* TeSe5 in C2, neutral Te monovacancy (V_Te), 36-atom cell, Te-rich: vdW-DF-cx (remark: doubtful: it includes the strain energy of another functional's geometry) formation enthalpy 1.08 eV
* RbK2Cl3 (0 1 0) surface in Immm, 6.4 Å film: DFT (LDA) EA 1.61 eV
* Mg2GeO4 in Fddd, neutral Mg vacancy, 28-atom cell, from the pure elements: vdW-DF-cx (remark: doubtful: it includes the strain energy of another functional's geometry) formation enthalpy 8.88 eV
* SrCaScAgTe4 in P2/m: DFT-r2SCAN θD from the mean sound velocity 213.6 K
* SnInSbTe4 in R3m, freestanding sheet, 1 layer: rev-vdW-DF2 (remark: doubtful) EA 5.04 eV
* ordered Hf0.75Ti0.25S2 in P2, substitutional Lu on the Hf site (Lu_Hf) (site 2 of 3), 1 in 6: DFT-HSE06 calculated largest gap near EF 1.369 eV, calculated highest occupied to lowest unoccupied eigenvalue gap 0.000 eV
* Sc4Zn in I4/mmm, (101) surface, 12.7 Å film: DFT-HSE06 density of states N(E) averaged over approximately EF ± 0.2 eV 0.891 states/eV per atom
* La2Sc2Sb2P (1 0 0) surface in I4/mmm, 4.8 Å film: DFT-PBEsol electron work function 3.04 eV
* Nb2Pd in I4/mcm, (101) surface, 4.0 Å film: DFT-PBEsol density of states N(E) averaged over approximately EF ± 0.2 eV 0.933 states/eV per atom
* TiPd7 in I4/mmm: DFT-r2SCAN V/N 14.9 Å³/atom
* ordered Hf2.5Ti1.5Zn in Amm2: PET-MAD-S 1.6 (machine-learned potential) V/N 19.2 Å³/atom
* Mo4Pt3Ag in Cmm2: DFT-r2SCAN density of states N(E) averaged over approximately EF ± 0.4 eV 0.634 states/eV per atom
* ZrNb3V8 in P3m1, substitutional Hf on the vanadium site (Hf_V) (site 2 of 4), 1 in 24: DFT-r2SCAN substitution energy E_sub 0.92 eV
* Ta3Te4 (0001) surface in P63/m, 8.9 Å film: DFT-r2SCAN mean nearest-neighbour distance 2.728 Å, slab thickness between the outermost nuclei 8.092 Å, smallest interatomic separation 2.645 Å
* Nb2W (0 0 1) surface in I4/mmm, 19.4 Å film: SG4 calculated energy band gap 0.00 eV
* Ca6Pt5Au in Immm, (001) surface, 22.0 Å film: r2SCAN+SOC calculated energy band gap 0.00 eV
* ordered Cd0.75Zn0.25Se0.25Te0.75 in Pmm2, substitutional Bi on the Te site (Bi_Te) (next to 3 Cd and 1 Zn), 1 in 12: DFT-PBEsol calculated largest gap near EF 0.238 eV, calculated highest occupied to lowest unoccupied eigenvalue gap 0.000 eV
* Hf3Zr2TaN6 in P3m1, neutral Hf on the Zr site (Hf_Zr) (site 2 of 2), 48-atom cell, from the pure elements: SevenNet-l3i5 (machine-learned potential) formation enthalpy -0.22 eV
* ordered HgAl1.5Ga0.5Se2 in Cm: DFT-PBEsol (remark: doubtful) orientationally averaged effective hole mass (harmonic average) 0.349 m_0
* Nb2PtAl3 in P63/mmc: DFT-r2SCAN E_form -0.77 eV/atom
* VNi3Se4 in P-43m, substitutional Cr on the Ni site (Cr_Ni), 1 in 12: optB88-vdW (remark: doubtful: it includes the strain energy of another functional's geometry) substitution energy E_sub 0.09 eV
* Cu2InAlO4 in C2/m, neutral Cu vacancy (site 1 of 3), 32-atom cell, from the pure elements: DFT-PBEsol formation enthalpy 1.13 eV
* CaGa2As2O7 in R32: DFT-HSE06 V/N 15.4 Å³/atom
* ordered In0.125Al0.875P0.25As0.75 in R3m, substitutional Ge on the P site (Ge_P) (next to 3 Al and 1 In), 1 in 6: DFT-r2SCAN a-axis lattice constant 4.027 Å, c-axis length 78.78 Å, mean dopant–neighbour distance over the 4 closest atoms 2.500 Å, ΔV_atom/V_atom 0.596 %
* β-tungsten diphosphide (1 0 0) surface, 6.3 Å film: HISS (remark: doubtful) calculated energy band gap 0.22 eV [experiment: bulk WP2 (Cmc21): band gap = 0 eV (a metal, no gap)]
* antifluorite dimagnesium carbide, substitutional Rh on the Mg site (Rh_Mg), 2.5% Rh: DFT-HSE06 (remark: doubtful: the cell's symmetry or starting geometry may have kept it from a lower structure) calculated largest gap near EF 0.871 eV, calculated highest occupied to lowest unoccupied eigenvalue gap 0.871 eV, net μ_spin per cell 3 Bohr magnetons, highest spin magnetic moment among all atomic sites 1.422 Bohr magnetons
* Ag5Al4 in I4/mmm: EAM (force field) (remark: without LO-TO splitting) highest optical phonon frequency at Γ 254 cm⁻¹
* Sr6Rh2Ag in P-31m: SevenNet-0 (machine-learned potential) E_form -0.21 eV/atom
* Ba2Zn7Al in P-4m2: PET-MAD-S 1.6 (machine-learned potential) E_form -0.23 eV/atom
* Y2PTe in P63/mmc: DFT-PBEsol density of states N(E) averaged over approximately EF ± 0.4 eV 0.386 states/eV per atom
* TaSn3S8 in P2/m, neutral S monovacancy (V_S) (site 2 of 4), 24-atom cell, from the pure elements: r2SCAN+rVV10 (remark: doubtful: it includes the strain energy of another functional's geometry) formation enthalpy 2.02 eV
* TaRuRh2 in P4/mmm, substitutional Pt on the Ru site (Pt_Ru), 1 in 8: r2SCAN+SOC (remark: doubtful: it includes the strain energy of another functional's geometry) substitution energy E_sub -1.06 eV